Calculated properties

RuCoRh in I4mm by PET-OMat-S (machine-learned potential) (remark: without LO-TO splitting) => highest zone-center phonon frequency 252 cm⁻¹
Hf2Se6Zr in Immm by PBEsol => formation energy -0.99 eV per atom
HgPbSTe in R3m by PBEsol => density 8.912 g/cm³, mean distance to the nearest neighbour 2.903 Å, lattice constant a 4.252 Å, lattice constant c 20.26 Å, mean distance from the Hg site to its 6 nearest neighbours 2.917 Å
N3Nb2Ta in P-6m2, (0001) plane strained biaxially by +3% by r2SCAN => strain normal to the (0001) plane -0.941 %
SiGe in Pmma, -1.2% biaxial strain in the (100) plane by PET-MAD-S 1.6 (machine-learned potential) => volume 21.0 Å³ per atom
N4Ta3W3 in P4mm by optB88-vdW => density of states within about 0.2 eV of the Fermi level 0.300 states/eV per atom
AlB7N8 in Pmm2 by GFN1-xTB (tight binding) (remark: doubtful: it relaxed to a cell whose proportions differ from the given one's by over 8%) => calculated band gap 0.15 eV
B2 nickel monoaluminide in Pm-3m, (111) plane strained biaxially by -1.6% by EAM (force field) => volume 11.1 Å³ per atom [measured: unstrained NiAl (Pm-3m): volume = 11.96 Å³/atom (diffraction)]
BiO6Pb2V in P4/mmm, pressure: 6 GPa by TPSS (remark: not the ground state) => density of states within about 0.2 eV of the Fermi level 0.121 states/eV per atom, spin polarisation near the Fermi level 58.91 %, largest spin moment on one atom 0.994 μB
HfS6Zr2 in P-3m1, (0001) plane strained biaxially by -4.5% by PBEsol => volume 19.2 Å³ per atom
rock-salt SnTe in Fm-3m, -2% biaxial strain in the (001) plane by MACE-MPA-0 (machine-learned potential) => volume 31.5 Å³ per atom [measured: unstrained SnTe (Fm-3m): volume = 31.11 Å³/atom (diffraction)]
Ge2STe in Cm, -2.4% [100] uniaxial strain by HSE06 => calculated band gap 0.90 eV
HfLaNaO6Ti in F-43m by PBEsol => calculated smallest direct gap 2.407 eV
AlBN2 in P-4m2, -1% biaxial strain in the (110) plane by PBEsol => volume 8.0 Å³ per atom
Ge3Ni2Pt2Si in Pm, (001) plane strained biaxially by +1.5% by PBE => density of states within about 0.2 eV of the Fermi level 0.344 states/eV per atom, energy relative to the unstrained cell 4.124 meV/atom, mean in-plane stress, positive in tension 2.945 GPa
AuCuSn2 in P3m1 by optB88-vdW => density of states within about 0.4 eV of the Fermi level 0.350 states/eV per atom